Computed values

r2SCAN+rVV10 run on lead titanate in R-3, rhombohedral finished: atomic volume = 15 Å3/atom; vs experiment: PbTiO3 (P4mm): volume 12.63 Å³/atom (diffraction)
HSE06 run on K2SiP2 in Ibam, orthorhombic finished: atomic volume = 27 Å3/atom
r2SCAN run on CaSn2P2 in P63/mmc finished: atomic volume = 30 Å3/atom
r2SCAN run on ScIn2Sn in I4/mmm, no spin finished: atomic volume = 23 Å3/atom
r2SCAN+U run on FeB2O3F2 in C2 finished: atomic volume = 10 Å3/atom
HSEsol run on RbAs in P212121, orthorhombic finished: atomic volume = 34 Å3/atom; vs experiment: volume 34.27 Å³/atom (diffraction)
r2SCAN run on MoNi5Be4 in P4/mmm, tetragonal finished: atomic volume = 10 Å3/atom
r2SCAN run on GdPd6In in Fm-3m finished: atomic volume = 17 Å3/atom